vacancy-ordered double perovskite Rb2WCl6, -1% biaxial strain in the (111) plane; SevenNet-l3i5 (machine-learned potential); mean atomic volume 29.8 A^3/atom [measured: unstrained Rb2WCl6 (Fm-3m): volume = 27.42 Å³/atom (293 K, diffraction)]
Cd2Ta2O7 (space group Fd-3m); CHGNet 0.3.0 (machine-learned potential); mean atomic volume 13.2 A^3/atom [measured: volume = 12.71 Å³/atom (diffraction)]
CrMn2S3 (space group C2/m); MACE-MPA-0 (machine-learned potential); mean atomic volume 16.3 A^3/atom
rhombohedral Al4C3 (space group R-3m), -1.6% biaxial strain in the (0001) plane; PBE+D3; mean atomic volume 11.1 A^3/atom [measured: unstrained Al4C3 (R-3m): volume = 11.42 Å³/atom (diffraction)]
rutile HfO2, at 6 GPa; WC; mean atomic volume 12.1 A^3/atom [measured: HfO2 (P21/c) at ambient pressure: volume = 11.53 Å³/atom (diffraction)]
HfSnSe4 (space group P-3m1), -1.6% biaxial strain in the (0001) plane; PBE+D3(BJ); mean atomic volume 24.4 A^3/atom
ZrTaSiGe (space group Pmm2); DFT-PBE; mean atomic volume 17.6 A^3/atom
ordered Si0.5Ge0.25Sn0.25 (space group P-4m2), -0.75% biaxial strain in the (001) plane; MACE-MPA-0 (machine-learned potential); mean atomic volume 24.4 A^3/atom
TaWAl6 (space group P4/mmm); EAM (force field); mean atomic volume 16.8 A^3/atom
Cu2O (space group Pn-3m), +1.2% biaxial strain in the (111) plane; revPBE+D3; mean atomic volume 13.2 A^3/atom [measured: unstrained Cu2O (Pn-3m): volume = 12.97 Å³/atom (diffraction)]
PtCuAl2 (space group P4/mmm); DFT-r2SCAN; mean atomic volume 13.8 A^3/atom
InAl2P3 (space group P3m1), at 8 GPa; PBE+D3(BJ); mean atomic volume 20.2 A^3/atom